First-principles data

r2SCAN+D4 gives CdSiP2 (space group I-42d) (+1.2% uniaxial strain along [110]) an average electronic part of the relative permittivity of 9.621 and an isotropically averaged refractive index n(λ → ∞) of 3.102. Experimentally, unstrained CdSiP2 (I-42d) has a refractive index of 3.414 (at 632.8 nm, in the basal plane, 300 K). DFT-PBEsol predicts that orthorhombic indium sulfide (space group Imm2, No. 44) (+2% uniaxial strain along [100], other dimensions held) (remark: doubtful) has an average electronic part of the relative permittivity of 6.479 and an isotropically averaged refractive index n(λ → ∞) of 2.545. Experiment gives In2S3 (β, I41/amd) an electronic permittivity of 6.5 (300 K, n-type). Experiment gives In2S3 (γ, P-3m1) a refractive index of 2.84 (300 K, Sb-doped). DFT (r2SCAN) predicts that orthorhombic CaMg2Se3 (space group Immm, No. 71) has an average electronic part of the relative permittivity of 5.594 and an isotropically averaged refractive index n(λ → ∞) of 2.365. DFT-PBEsol predicts that Rb2K2Sr3CaBi4 (space group Fmm2) (on the lattice of Rb2K2Sr3CaSb4) (remark: doubtful) has an average electronic part of the relative permittivity of 7.096 and an isotropically averaged refractive index n(λ → ∞) of 2.664. DFT (r2SCAN) predicts that tetragonal MgCdZn2S4 (space group I-4, No. 82) has an average electronic part of the relative permittivity of 4.972, an isotropically averaged refractive index n(λ → ∞) of 2.230 and a signed birefringence (nε − nω) of -0.006. DFT-PBEsol gives hexagonal Ba3Sr3B2P2O6 (space group P-6m2, No. 187) an average electronic part of the relative permittivity of 5.092, an isotropically averaged refractive index n(λ → ∞) of 2.256 and a signed birefringence (nε − nω) of -0.052. DFT-PBEsol predicts that monoclinic BeCd3Te3S (space group Cm, No. 8) (remark: doubtful) has an average electronic part of the relative permittivity of 8.241 and an isotropically averaged refractive index n(λ → ∞) of 2.871. DFT (r2SCAN) predicts that RbGaGeBr2Cl4 (space group C2) has an average electronic part of the relative permittivity of 3.179 and an isotropically averaged refractive index n(λ → ∞) of 1.783. DFT (r2SCAN) predicts that rhombohedral Ti2PtNiGe2 (space group R3m, No. 160) (+2% uniaxial strain along [0001]) (remark: doubtful) has an average electronic part of the relative permittivity of 19.45 and an isotropically averaged refractive index n(λ → ∞) of 4.410. DFT-PBEsol gives monoclinic NaLi2TaSSe3 (space group Cm, No. 8) an average electronic part of the relative permittivity of 3.025 and an isotropically averaged refractive index n(λ → ∞) of 1.739. r2SCAN+D3(BJ) predicts that monoclinic At2I (space group C2, No. 5) (remark: doubtful) has an average electronic part of the relative permittivity of 10.07 and an isotropically averaged refractive index n(λ → ∞) of 3.173. HLE16 predicts that monoclinic Mg2Ge2P3Bi (space group C2, No. 5) (remark: doubtful) has an average electronic part of the relative permittivity of 9.679 and an isotropically averaged refractive index n(λ → ∞) of 3.111. DFT-PBEsol predicts that monoclinic In2Al2PSb2As (space group C2, No. 5) (remark: doubtful) has an average electronic part of the relative permittivity of 12.84 and an isotropically averaged refractive index n(λ → ∞) of 3.584. r2SCAN+D3(BJ) predicts that orthorhombic zinc orthostannate (space group Imma, No. 74) (remark: doubtful) has an average electronic part of the relative permittivity of 4.798 and an isotropically averaged refractive index n(λ → ∞) of 2.191. As measured, Zn2SnO4 (Fd-3m) has an electronic permittivity of 4.06 (film, optical reflectance) and a refractive index of 2. r2SCAN+D3(BJ) gives scheelite-type lutetium orthovanadate an average electronic part of the relative permittivity of 4.843, an isotropically averaged refractive index n(λ → ∞) of 2.201 and a signed birefringence (nε − nω) of -0.115. SG4 gives rhombohedral Ba3Mg3AsP2H3 (space group R3, No. 146) an average electronic part of the relative permittivity of 8.168, an isotropically averaged refractive index n(λ → ∞) of 2.858 and a signed birefringence (nε − nω) of -0.077. DFT-PBEsol predicts that rhombohedral Cd2YBiO6 (space group R3, No. 146) (remark: doubtful) has an average electronic part of the relative permittivity of 5.454 and an isotropically averaged refractive index n(λ → ∞) of 2.335. EV93 predicts that trigonal CsScS2O8 (space group P-3m1, No. 164) has an average electronic part of the relative permittivity of 2.543, an isotropically averaged refractive index n(λ → ∞) of 1.595 and a signed birefringence (nε − nω) of -0.047. Measurements on CsScS2O8 (trigonal, anhydrous alum type, P321) find a refractive index of 1.558 (single crystal, at 589 nm, in the basal plane). DFT-PBEsol gives tetragonal AgInAt4 (space group I-4, No. 82) (+1.6% biaxial strain in the (001) plane, other dimensions held) (remark: doubtful) an average electronic part of the relative permittivity of 6.112 and an isotropically averaged refractive index n(λ → ∞) of 2.472. HLE16 gives cubic SrHfO3 (space group Pm-3m) (at 10 GPa) an average electronic part of the relative permittivity of 3.983, an isotropically averaged refractive index n(λ → ∞) of 1.996 and a signed birefringence (nε − nω) of 0.000. GAM predicts that monoclinic KAgC2N2 (space group C2/m, No. 12) has an average electronic part of the relative permittivity of 2.304 and an isotropically averaged refractive index n(λ → ∞) of 1.518. As measured, KAgC2N2 (P-31c) has a refractive index of 1.63 (at 589 nm, along c, 298 K). DFT-PBEsol gives monoclinic CdZn4Se4Te (space group Cm, No. 8) (on the lattice of MgZn4Se4Te) (remark: doubtful) an average electronic part of the relative permittivity of 7.946 and an isotropically averaged refractive index n(λ → ∞) of 2.819. HLE16 gives Sc6YGaO12 (space group R-3) an average electronic part of the relative permittivity of 4.219, an isotropically averaged refractive index n(λ → ∞) of 2.054 and a signed birefringence (nε − nω) of -0.021. DFT (LDA) gives BaCaH2N2 (space group I41md) an average electronic part of the relative permittivity of 5.054 and an isotropically averaged refractive index n(λ → ∞) of 2.248. r2SCAN+D3(BJ)-ATM predicts that Na3LiSr2O4 (space group Cm) (-1% biaxial strain in the (100) plane) has an average electronic part of the relative permittivity of 3.111 and an isotropically averaged refractive index n(λ → ∞) of 1.764. DFT-PBEsol predicts that monoclinic Mg2Ag4Si2SeS7 (space group Pm, No. 6) has an average electronic part of the relative permittivity of 6.256 and an isotropically averaged refractive index n(λ → ∞) of 2.501. r2SCAN+D3(BJ) gives 27R-silicon carbide (-2% uniaxial strain along [0001]) an average electronic part of the relative permittivity of 6.576, an isotropically averaged refractive index n(λ → ∞) of 2.564 and a signed birefringence (nε − nω) of 0.020. Measurements on unstrained SiC (3C, F-43m) find an electronic permittivity of 6.38 (298 K). Measurements on unstrained SiC (moissanite, P63mc) find a refractive index of 2.67 and a size of the birefringence of 0.043 (synthetic). r2SCAN+D3(BJ)-ATM predicts that monoclinic ZnC4H4Se4 (space group C2, No. 5) has an average electronic part of the relative permittivity of 4.022 and an isotropically averaged refractive index n(λ → ∞) of 2.006. DFT-PBEsol predicts that chalcopyrite magnesium silicon phosphide (+1.5% shear strain between [100] and [001]) (remark: doubtful) has an average electronic part of the relative permittivity of 8.895 and an isotropically averaged refractive index n(λ → ∞) of 2.982. In experiments on unstrained MgSiP2 (I-42d), the electronic permittivity is 7.622 (single crystal, along c, ellipsometry). DFT-PBEsol gives orthorhombic Cs2CdSeS (space group Ima2, No. 46) an average electronic part of the relative permittivity of 4.367 and an isotropically averaged refractive index n(λ → ∞) of 2.090. DFT (r2SCAN) predicts that monoclinic LuScSe2O6F2 (space group Pm, No. 6) has an average electronic part of the relative permittivity of 3.082 and an isotropically averaged refractive index n(λ → ∞) of 1.756. DFT-PBEsol predicts that tetragonal InBN2 (space group P-4m2, No. 115) (at 4.5 GPa) (remark: doubtful) has an average electronic part of the relative permittivity of 8.090 and an isotropically averaged refractive index n(λ → ∞) of 2.844.